First-principles data

PET-OMAD-S (machine-learned potential) run on AgCuPS4 (No. 82), under biaxial strain of -1.5% in the (001) plane finished: lowest optical phonon at the zone centre (negative if imaginary) = 54.42 cm⁻¹
MS2 run on calcium copper oxide CaCuO2 (No. 123) finished: volume = 11.7 Å³ per atom
hybrid DFT (HSE06) run on silver thallium indium iodide Ag2TlInI4 (No. 10), lattice fixed to that of Na2TlInI4 finished: theoretical band gap = 2.54 eV
PET-OMAD-S (machine-learned potential) run on CsLiTeBr4Cl2 (No. 5) finished: shear modulus (Hill average) = 3.98 GPa, Young's modulus (Hill average) = 10.71 GPa, highest zone-centre vibration of the computed cell = 278.0 cm⁻¹, energy of mixing from CsLiTeCl6 and CsLiTeBr6 in the P312 structure = -1.122 meV/atom, Poisson's ratio (Hill average) = 0.346, longitudinal speed of sound in a polycrystal = 2.229 km/s
DFT-LDA run on Ag2HgSiSe3Te (No. 8) finished: energy of formation = -0.16 eV per atom
PBE0-1/3 run on CsRb3K2Tl2Te4 (Pm) finished: lowest optical phonon at the zone centre (negative if imaginary) = 13.06 cm⁻¹
DFT (PBEsol) run on gallium aluminum nitride GaAl3N4 (No. 160), under biaxial strain of +1% in the (0001) plane finished: theoretical band gap = 2.95 eV [observed: Al0.75Ga0.25N (alloy, wurtzite, P63mc): band gap = 5.25 eV (film, 300 K, deep-UV photoluminescence)]
hybrid DFT (HSE06) run on SrMn2NAs (Cmcm), on the lattice of CaMn2NAs (remark: doubtful: it relaxed to a cell whose proportions differ from the given one's by over 8%) finished: net moment = 0.00 μB per atom
DFT (r2SCAN) run on nickel silver telluride NiAgTe (No. 129), lattice fixed to that of NiCuTe finished: resistivity times mean free path, ρλ (along c) = 16.86 10⁻¹⁶ Ω m²
DFT-LDA run on bismuth rhodium iodide BiRhI6 (No. 5) (remark: doubtful: it includes the strain energy of another functional's geometry) finished: energy of formation = -0.70 eV per atom
PET-OMAD-S (machine-learned potential) run on fcc Cu, uniaxially strained by +2% along [001] finished: volume = 11.4 Å³ per atom [observed: unstrained Cu (Fm-3m): volume = 11.50 Å³/atom (diffraction)]
PET-MAD-S 1.6+D3(BJ) (machine-learned potential) run on Cd3Hg2Te5 (R3m) finished: volume = 34.7 Å³ per atom